MgPdAg₆ in Fmmm, #69 by GGA-PBEsol => calculated band gap Eg 0.00 eV
(11-20)-oriented V₄InC₂As surface in P-6m2, #187, 4.5-Å-thick slab by HSE => calculated band gap Eg 0.00 eV
Ni4AgAl5 in P4/mmm, (110) surface, 6.1 Å film by HSE03 => calculated band gap Eg 0.00 eV
NbTe₂ in P-6m2, #187, freestanding sheet, 3 ML by HSEsol => calculated band gap Eg 0.00 eV; vs experiment: bulk NbTe2 (C2/m): band gap 0 eV (a metal, no gap)
(010)-oriented LiSbS surface in P2₁/m, #11, 10.9-Å-thick slab by HSEsol (remark: doubtful: the cells may differ in a second way, such as a distortion that only some of them made, so their differences needn't come from the stated change) => calculated band gap Eg 0.00 eV
(11-20)-oriented SrGa₅ surface in P6/mmm, #191, 4.6-Å-thick slab by HSE => calculated band gap Eg 0.00 eV
(11-20)-oriented HfNbCSn surface in P-3m1, #164, 8.2-Å-thick slab by GGA-PBEsol => calculated band gap Eg 0.00 eV
Al₂BAs₃ in Imm2, #44 by r²SCAN => calculated band gap Eg 1.08 eV
(110)-oriented MgGa₂ surface in I4/mmm, #139, 4.3-Å-thick slab by GGA-PBEsol => calculated band gap Eg 0.00 eV
Po₂Bi₂S in R-3m, #166 by r2SCAN+rVV10 (remark: doubtful: the gap is so narrow that the bands may be crossed or inverted) => calculated band gap Eg 0.13 eV
HfZrS₂Se₂ in Pm, #6, freestanding sheet, thickness 1 layer by HSE06+D3(BJ) => calculated band gap Eg 1.49 eV
(11-20)-oriented CaCu₂As₂ surface in P-3m1, #164, 4.0-Å-thick slab by GGA-PBEsol => calculated band gap Eg 0.00 eV
CdZn₃Se₃Te in P3m1, #156 by HISS => calculated band gap Eg 1.04 eV
(10-10)-oriented Y₃PtPd₂Sn₃ surface in P-62m, #189, 19.3-Å-thick slab by r2SCAN+SOC => calculated band gap Eg 0.00 eV
(10-10)-oriented Pb₄S₂SeTe surface in R-3m, #166, 6.2-Å-thick slab by HSE12 => calculated band gap Eg 0.94 eV
K2PdZn2Cl8 in C2/m by HSE => calculated band gap Eg 3.37 eV
ordered PtSe₀.₁₂₅S₀.₈₇₅ in P1, #1 by GFN1-xTB (tight binding) => calculated band gap Eg 0.17 eV
(100)-oriented Mn₃Ni surface in I4/mmm, #139, 5.2-Å-thick slab by PBEsol+DMFT => calculated band gap Eg 0.00 eV
Sn3AsTe2 in C2/m by HISS+SOC => calculated band gap Eg 0.00 eV
(101)-oriented Pt₄Ag surface in I4/m, #87, 9.9-Å-thick slab by vdW-DF3-opt2 => calculated band gap Eg 0.00 eV
(100)-oriented MgGaAs surface in C2, #5, 7.4-Å-thick slab by HSE => calculated band gap Eg 0.56 eV
(001)-oriented Au₅In₂ surface in C2/c, #15, 3.8-Å-thick slab by HISS => calculated band gap Eg 0.00 eV
Sc₂Pt₅Zn in Pbam, #55 by r²SCAN => calculated band gap Eg 0.00 eV
CrMo₂CN₂ in P-6m2, #187 by r²SCAN => calculated band gap Eg 0.00 eV
Sc₄AsS₂ in Cmcm, #63 by BEEF-vdW => calculated band gap Eg 0.00 eV
In6PSb5 in C2, (100) surface, 20.4 Å film by HSE => calculated band gap Eg 0.81 eV
Ni3Au2In2 in R-3m, (0001) surface, 20.0 Å film by HSE => calculated band gap Eg 0.00 eV
RhNiCuGa, thin film exposing the (110) face, approx. thickness 8 Å, Au instead of the outermost Cu by HSE => calculated band gap Eg 0.00 eV
Zr₂TiS₃Se₃ in R3, #146 by TASK => calculated band gap Eg 0.86 eV
(001)-oriented LaRuIn₄ surface in Pmma, #51, 7.4-Å-thick slab by HSE => calculated band gap Eg 0.00 eV
Ga3AlBAs5 in Cm, (010) surface, 3.9 Å film by r2SCAN+D3(BJ) => calculated band gap Eg 1.84 eV
(100)-oriented AgCu surface in P4/nmm, #129, 4.3-Å-thick slab by HSE => calculated band gap Eg 0.00 eV